Calculations on Ag3LiNaKP2 (space group R3m) with LDA (remark: doubtful) yield a reflectance at 589 nm of 39.96 % and an optical extinction coefficient at a wavelength of 589 nm of 1.674.
With SOGGA, we obtain for Sn2TeSe6 (space group C2/m) (remark: doubtful: it includes the strain energy of another functional's geometry) an E_form of -0.25 eV/atom.
Calculations on CSe2 (carbon diselenide) (space group P42/mnm) (external pressure of 2 GPa) with rSCAN yield a calculated E_g of 1.74 eV.
Calculations on IrSnSe4 (iridium tin selenide) (space group P2/m) with rVV10 yield an atomic volume of 23.4 Å^3/atom.
Calculations on La2OSeF2 (space group R-3m) (external pressure of 12 GPa) with PBEsol yield an electron effective mass of 1.31 m₀.
With EAM (force field), we obtain for the Ti-Co-Pt compound TiCo3Pt5 (space group Imm2) a G_Hill of 71.34 GPa, a Young's modulus (Voigt–Reuss–Hill average) of 195.5 GPa, a Poisson's ratio (Hill) of 0.370, a longitudinal sound speed in the polycrystalline material of 4.641 km/s, a transverse sound velocity v_t of the polycrystalline aggregate of 2.106 km/s and a θ_D^el of 294.9 K.
With HSE06, we obtain for orthorhombic silver aluminate a calculated E_g^dir of 2.651 eV and a median optical excitation energy of 10.03 eV.
Calculations on HgK2SiSe4 (space group I-42m) with r2SCAN yield an atomic volume of 27.7 Å^3/atom.
Calculations on MnNi7 (space group P-6m2) with LDA yield a density of states within about 0.2 eV of the Fermi energy of 1.609 states/eV per atom, a spin polarization ratio near the Fermi energy of -43.75 % and a maximum local spin moment of 2.639 μ_B.
Calculations on InCoS2 (space group R-3m) (on the lattice of AuCoS2) with sX-LDA yield a calculated E_g of 0.00 eV.
Calculations on the Cd-La-Sc compound Cd6LaSc (space group P4/mmm) (+1.6% isotropic strain within the (001) plane) with PET-OMAD-S (machine-learned potential) yield an atomic volume of 22.7 Å^3/atom.
With r2SCAN, we obtain for Li2Ti3TaO8 (lithium titanium tantalum oxide) (space group P4332) an atomic volume of 10.9 Å^3/atom.
Measurements on C6H14N8NiO2 (P21/c) find a = 5.438, b = 6.677, c = 15.437 Å (single crystal, 100 K, single-crystal X-ray diffraction, on the paper's own axes). Calculations on C6H14N8NiO2 (space group P21/c) with r2SCAN+rVV10 yield a cell length a of 5.445 Å, a b-axis lattice constant of 6.609 Å, a theoretical density of 1.816 g/cm3, a nearest-neighbor distance averaged over all atoms of 1.168 Å, a ∠(a, c) of the conventional cell of 97.07 degrees and a shortest H–neighbor distance in the first coordination shell of 1.014 Å.
Calculations on NbIrCuAl (space group P-43m) with PET-OMAD-S (machine-learned potential) yield an E_form of -0.40 eV/atom.
Calculations on MnFeGe (manganese iron germanide) (space group Pmmn) (+0.8% isotropic strain within the (001) plane) with optB88-vdW yield a net magnetization of 1.60 μB/atom.
Calculations on Hf3Mo4N7 (hafnium molybdenum nitride) (space group C2/m) with MACE-MPA-0 (machine-learned potential) yield a G_Hill of 95.29 GPa, a Young's modulus (Voigt–Reuss–Hill average) of 257.2 GPa, a Poisson's ratio (Hill) of 0.349, a longitudinal sound speed in the polycrystalline material of 6.169 km/s, a transverse sound velocity v_t of the polycrystalline aggregate of 2.968 km/s and a θ_D^el of 444.6 K.
With r2SCAN, we obtain for TaW4MoN6 (tantalum tungsten molybdenum nitride) (space group P-6m2) (-1.5% isotropic strain within the (11-20) plane) a cell length a of 2.853 Å, a c-axis lattice parameter of 17.03 Å, a theoretical density of 14.97 g/cm3, a nearest-neighbor distance averaged over all atoms of 2.156 Å, a shortest Ta–neighbor distance in the first coordination shell of 2.189 Å and a longest Ta–neighbour distance in the first coordination sphere of 2.204 Å.
With LDA, we obtain for Bi4O3Te3 (space group R3m) (remark: doubtful: it includes the strain energy of another functional's geometry) an E_form of -0.60 eV/atom.
Calculations on the Ta-Mn-Ni compound TaMnNi2 (space group P4/mmm) with r2SCAN yield a net magnetization of 0.47 μB/atom.
With r2SCAN+D3(BJ)-ATM+SOC, we obtain for the Ta-W compound Ta2W5 (space group R-3m) an E_form of -0.10 eV/atom.
Calculations on γ-nickel orthosilicate (uniaxial strain ∥ [111]: -1%) with mBJ yield an electron effective mass of 2.17 m₀.
With PBEsol, we obtain for the Co-Pd compound Co5Pd2 (space group C2/m) (lattice fixed to that of Co5Ni2) a density of states within about 0.2 eV of the Fermi energy of 0.894 states/eV per atom, a spin polarization ratio near the Fermi energy of -61.84 % and a maximum local spin moment of 1.623 μ_B.
Calculations on Mn2CoS2O4 (space group Cm) (+1.6% uniaxial strain along [010]) with rev-vdW-DF2 yield a density of states within about 0.2 eV of the Fermi energy of 0.394 states/eV per atom, a spin polarization ratio near the Fermi energy of 73.05 % and a maximum local spin moment of 2.779 μ_B.
Calculations on Hf6Ga2C (hafnium gallium carbide) (space group P4/mmm) with BEEF-vdW yield a density of states within about 0.2 eV of the Fermi energy of 0.784 states/eV per atom.